* Co1 Cr1 O4 (F-43m): r²SCAN+U atomic volume 22.9 A^3/atom; vs experiment: Co1 Cr1 O4 (Cmcm): volume 11.92 Å³/atom (diffraction)
* B2 Ir3 Na1 (P6/mmm): DFT-r2SCAN atomic volume 13.0 A^3/atom
* Be1 Co2 Pt8 (P4/mmm): DFT-r2SCAN atomic volume 14.3 A^3/atom
* Au1 Pd8 (I4/mmm): DFT-PBE atomic volume 15.6 A^3/atom
* Ag1 I1 (P63/mmc): r²SCAN+rVV10 atomic volume 28.3 A^3/atom; vs experiment: Ag1 I1 (P6mm): volume 34.45 Å³/atom (diffraction)
* In1 Th1 (Pbcm): DFT-r2SCAN atomic volume 29.5 A^3/atom; vs experiment: volume 29.22 Å³/atom (diffraction)
* Ga1 H4 Na1 (Ama2): DFT-r2SCAN atomic volume 13.1 A^3/atom; vs experiment: Ga1 H4 Na1 (Cmcm): volume 13.32 Å³/atom (diffraction)
* elpasolite K2LiAlH6: DFT-r2SCAN atomic volume 11.8 A^3/atom